## SiO<sub>2</sub> in P1
PBEsol results
volume: 17.3 Å³/atom
observed: volume 14.74 Å³/atom (diffraction)

## Pt5Ag in P4/mmm
HSE06 results
volume: 15.5 Å³/atom

## SrCuCrS<sub>3</sub> in Cmcm, spins parallel
PBEsol results
volume: 17.8 Å³/atom

## TiPtS<sub>4</sub> in I4<sub>1</sub>md
PET-MAD-S 1.6 (machine-learned potential) results
volume: 19.0 Å³/atom